orthorhombic TiNiIn (Amm2, no. 38) | SevenNet-l3i5 (machine-learned potential) | atomic volume: 17.1 Å³ per atom
trigonal HfTi4S3Se7 (P3m1, no. 156) | PBE+D3(BJ) | average DOS within approximately ±0.4 eV of the Fermi level: 0.276 states/eV per atom
hexagonal PtS2 (platinum disulfide) (P63/mmc, no. 194) | LDA | enthalpy of formation: 0.00 eV per atom; vs measured: PtS2 (P-3m1): formation enthalpy = -108.8 kJ/mol
NbSi2CGe2 (P3m1) | PET-MAD-S 1.6 (machine-learned potential) | atomic volume: 15.6 Å³ per atom
trigonal Cd2ZnCl6 (P-3m1, no. 164) | PBE+D3(BJ) | enthalpy of formation: -1.18 eV per atom
cubic YSe (yttrium monoselenide) (Fm-3m, no. 225), lattice fixed to that of YS | r2SCAN | average DOS within approximately ±0.2 eV of the Fermi level: 0.421 states/eV per atom | mean magnitude of the group velocity on the Fermi surface: 9.764 10⁵ m/s
orthorhombic Ge5Si (Imm2, no. 44) | GFN1-xTB (tight binding) (remark: doubtful: the gap is so narrow that the bands may be inverted) | conduction-band effective mass: 0.28 mₑ
NbMo (R-3m) | PBE | mass per unit volume: 9.053 g/cm³ | avg. NN distance rNN: 2.740 Å | a-axis length: 3.109 Å | unit-cell parameter c: 12.42 Å | average of the 12 shortest interatomic distances from the Nb site: 2.924 Å
orthorhombic CoPdNi2 (Pmm2, no. 25) | PBEsol | magnetic moment per atom: 0.86 μB per atom
Sr2HfPbO6 (Fm-3m), at 3 GPa | HSE06@PBE | calculated lowest direct band-gap energy E_dir: 4.538 eV
Na3WN3 (Cc), +1% biaxial strain in the (010) plane | MACE-MPA-0 (machine-learned potential) | atomic volume: 16.1 Å³ per atom; vs measured: unstrained Na3WN3 (Cc): volume = 15.37 Å³/atom (293 K, diffraction)
rhombohedral MgNiTi2O6 (R3, no. 146), ε_biax = +1% in the (0001) plane | rigid-ion Morse (force field) | E_strain: 2.659 meV/atom | mean biaxial stress (tension positive): 4.011 GPa
orthorhombic PdNiSi2 (Pmc21, no. 26) | PBE | average DOS within approximately ±0.2 eV of the Fermi level: 0.276 states/eV per atom
tetragonal HfZrNbN3 (I4mm, no. 107), ε_biax = +3% in the (001) plane | PW91 | calculated electronic band gap: 0.00 eV
rhombohedral GeCSi6 (R3, no. 146), ε_biax = -1% in the (0001) plane | PET-OMat-S (machine-learned potential) | atomic volume: 16.0 Å³ per atom
tetragonal PtCoNi6 (P4/mmm, no. 123) | MACE-MPA-0 (machine-learned potential) | atomic volume: 11.6 Å³ per atom